DFT results

Ge$_7$Si$_4$Sn (Cm, #8) | PET-OMat-S (machine-learned potential) | volume 23.5 Å³/atom
tantalum silicide (TaSi) (Cmmm, #65) | LDA (remark: without LO-TO splitting) | highest zone-center phonon frequency 404 cm-1
intermetallic Pt$_2$NiCuAl$_5$ (P3m1, #156), +1.5% uniaxial strain along [0001], other dimensions held | PBEsol | mean distance to the nearest neighbour 2.477 Å | shortest distance from Ni to its first shell of neighbours 2.406 Å | longest distance from Ni to its first shell of neighbours 2.978 Å
Na$_5$NiO$_2$S (P4/mmm, #123), +2% biaxial strain in the (100) plane | PBEsol | volume 19.0 Å³/atom; vs experiment: unstrained Na5NiO2S (P4/mmm): volume = 18.99 Å³/atom (diffraction)
Ce2YLuO6 (Pm) | r2SCAN (remark: doubtful: it includes the strain energy of another functional's geometry) | formation energy -3.79 eV/atom
Sn3S2Se (Immm), on the lattice of Pb3S2Se | PBE | calculated band gap 0.00 eV
europium calcium manganese phosphide (EuCaMn$_4$P$_4$) (P2/m, #10), +1.6% biaxial strain in the (001) plane | PBE | lattice constant a 6.684 Å | lattice constant b 3.862 Å | lattice constant c 6.738 Å | density 5.115 g/cm³ | mean distance to the nearest neighbour 2.398 Å | shortest distance from Ca to its first shell of neighbours 2.916 Å
ClMn$_2$N (P3m1, #156), +1.2% biaxial strain in the (0001) plane | PBE | lattice constant a 3.211 Å | lattice constant c 6.083 Å | density 4.870 g/cm³ | mean distance to the nearest neighbour 2.006 Å | shortest distance from Cl to its first shell of neighbours 2.443 Å | longest distance from Cl to its first shell of neighbours 2.495 Å
magnesium cadmium zinc telluride (MgCd$_2$ZnTe$_4$) (Pm, #6), at 4.5 GPa | PET-OMAD-S (machine-learned potential) | volume 29.6 Å³/atom
wurtzite indium monoarsenide (P6$_3$mc, #186), -4.5% biaxial strain in the (0001) plane | r2SCAN+D4 (remark: doubtful: the gap is so narrow that the bands may be crossed or inverted) | calculated smallest direct gap 0.116 eV; vs experiment: InAs (wurtzite, P63mc): band gap = 0.48 eV (nanostructure, 10 K, polarized photocurrent spectroscopy)
β-trilithium antimonide | PBEsol | calculated smallest direct gap 2.258 eV; vs experiment: Li3Sb (Fm-3m): smallest direct gap = 3.1 eV (film, optical)
hafnium tantalum niobium carbide (Hf$_2$Ta$_3$NbC$_6$) (Pm, #6), -3% biaxial strain in the (001) plane, other dimensions held | MACE-MPA-0 (machine-learned potential) | energy relative to the unstrained cell 56.80 meV/atom | mean in-plane stress, positive in tension -28.12 GPa
lithium gold indium selenide (LiAuIn$_2$Se$_4$) (I-4, #82) | MACE-MPA-0+D3(BJ) (machine-learned potential) | volume 26.3 Å³/atom
ordered Ga$_{0.2}$Al$_{0.8}$P (Imm2, #44), -0.5% uniaxial strain along [010] | LDA (remark: doubtful) | mean electron effective mass 0.32 m_e
tin molybdenum telluride (SnMoTe$_4$) (P2$_1$/m, #11), at 2 GPa | PBE+D3(BJ) | longest distance from Sn to its first shell of neighbours 2.976 Å | change in volume -3.958 %
magnesium thallium arsenide (Mg$_{10}$TlAs) (Amm2, #38) | PBE+D3(BJ) (remark: doubtful: it includes the strain energy of another functional's geometry) | formation energy -0.04 eV/atom